DFT results

Compound	Symmetry	Case	Functional	Remark	Result	observed
CaF2HfO2	R3m	-	PBEsol	-	theoretical width of the largest electronic gap close to E_F 4.609 eV; theoretical energy gap between occupied and unoccupied states 4.609 eV	-
ZrTiO4 (zirconium titanate)	C2/m	Nb substituting for Ti, site fraction 1/6	r²SCAN	-	theoretical width of the largest electronic gap close to E_F 3.662 eV; theoretical energy gap between occupied and unoccupied states 0.032 eV	undoped ZrTiO4 (alloy, Pbcn): band gap = 3.65 eV (diffuse reflectance at room temperature)
InN4Sc2Y	I-4m2	with -0.75% equibiaxial strain applied parallel to (001)	HSEsol	-	theoretical width of the largest electronic gap close to E_F 1.658 eV; theoretical energy gap between occupied and unoccupied states 1.658 eV	-
CdF6Sn	R-3	-	SCAN	-	theoretical width of the largest electronic gap close to E_F 4.692 eV; theoretical energy gap between occupied and unoccupied states 4.692 eV	-
Pb2STe	R-3m	Bi substituting for Te, site fraction 1/7	PBEsol	-	theoretical width of the largest electronic gap close to E_F 0.248 eV; theoretical energy gap between occupied and unoccupied states 0.000 eV	-
GeS (germanium monosulfide)	R3m	-	LDA	-	theoretical width of the largest electronic gap close to E_F 0.252 eV; theoretical energy gap between occupied and unoccupied states 0.252 eV	GeS (orthorhombic, Pnma): band gap = 1.65 eV (direct)
NaAgTe	P4/nmm	neutral Te interstitial, 24-atom cell	HSE06@PBE	-	theoretical width of the largest electronic gap close to E_F 0.853 eV; theoretical energy gap between occupied and unoccupied states 0.853 eV	-
Al2InO6Sc	R3	-	HSEsol	-	theoretical width of the largest electronic gap close to E_F 5.233 eV; theoretical energy gap between occupied and unoccupied states 5.233 eV	-
GaAl3P3As	Cm	neutral P vacancy (next to 2 Al and 2 Ga), under -1% of biaxial strain in the (001) plane (on the ordered crystal's own axes), 32-atom cell	HSE06	doubtful: the moment doesn't fit the electron count, so bands are partly filled on this k-mesh	theoretical width of the largest electronic gap close to E_F 0.948 eV; theoretical energy gap between occupied and unoccupied states 0.000 eV; net spin magnetic moment per cell 0.500 μ_B; maximum local spin moment 0.082 μ_B	-
Al4P3As	Cm	neutral As-on-Al antisite (site 1 of 4), 48-atom cell	HSE06@PBE	-	theoretical width of the largest electronic gap close to E_F 1.010 eV; theoretical energy gap between occupied and unoccupied states 0.920 eV	-
Al2AsO8P	I-4	Cd substituting for Al, site fraction 1/4	PBEsol	-	theoretical width of the largest electronic gap close to E_F 3.997 eV; theoretical energy gap between occupied and unoccupied states 0.000 eV	-
CsIO3 (cesium iodate)	R3m	P substituting for O, site fraction 1/27	PBEsol	-	theoretical width of the largest electronic gap close to E_F 1.275 eV; theoretical energy gap between occupied and unoccupied states 0.392 eV	undoped CsIO3 (R3m): band gap = 4.2 eV (powder)